Computed values

We ran r²SCAN+U on the CuMnVO4(0 1 0) surface (Cmcm) and found that its surface energy is 0.55 J/m2.

When monoclinic barium bismuthate (C2/m) is calculated with HSE06 with spin-orbit coupling, the computed band gap is 0.59 eV.

When the Y6UO12(0001) surface (R-3) is calculated with DFT (r2SCAN), the adsorption energy of H on an anion is -1.01 eV.

When Na3AlSe3 (P21/c) is calculated with r²SCAN+rVV10, the volume is 24.6 Å³/atom. Measurements on it find a volume of 25.46 Å³/atom (diffraction).